First-principles data

crystal	symmetry	system	method	remark	result	measured
orthorhombic ordered Nb0.5Ta0.5W	Cmm2	-	PBEsol	-	calculated density 16.13 g/cc; average nearest-neighbor distance ⟨d_NN⟩ 2.728 Å; cell parameter a 3.194 Å; b-axis length 4.563 Å; unit-cell edge length c 9.064 Å; avg. NN distance at the Nb site (14 neighbors) 2.987 Å	-
TaP	P-6m2	-	vdW-DF-C09	-	atomic volume 15.6 Å³ per atom	-
antifluorite Na2S	Fm-3m	under biaxial strain of -1% in the (001) plane	PBEsol	-	aggregate compressional wave velocity V_P 5.428 km/s; transverse sound velocity v_t of the polycrystalline aggregate 3.120 km/s; Θ_D (elastic) 365.3 K	-
ZnSe	-	+2% biaxial (001) strain at constant perpendicular cell length	PET-OMat-S+D3(BJ) (machine-learned potential)	-	strain-induced change in total energy 7.402 meV atom⁻¹; mean in-plane normal stress in the tension-positive convention 2.485 GPa	-
hexagonal LaCl3	P63/m	-	PBEsol	without LO-TO splitting	ω_max(Γ) 252 cm^-1	highest zone-centre phonon = 217 cm⁻¹ (Raman scattering)
Cu3Au-type HfRh3	-	-	PBEsol	-	elastic tensor component C44 170.8 GPa; polycrystalline Poisson's ratio ν (Hill average) 0.283; aggregate compressional wave velocity V_P 5.509 km/s; transverse sound velocity v_t of the polycrystalline aggregate 3.031 km/s; Θ_D (elastic) 410.6 K	Debye temperature = 400 K (calorimetric, annealed 3 h at 1700 C)
AlB2-type TaB2	P6/mmm	-	PET-OMat-S (machine-learned potential)	-	polycrystalline shear modulus in the Voigt-Reuss-Hill approximation 200.4 GPa; Hill-averaged Young's modulus 489.3 GPa; elastic tensor component C11 593.9 GPa; elastic tensor component C12 134.1 GPa; elastic tensor component C13 197.3 GPa; elastic tensor component C33 406.7 GPa	shear modulus = 228 GPa (powder), Young's modulus = 551 GPa (powder)
trigonal CoTiAl3	P3m1	-	revPBE	doubtful: it includes the strain energy of another functional's geometry	E_f -0.26 eV atom⁻¹	-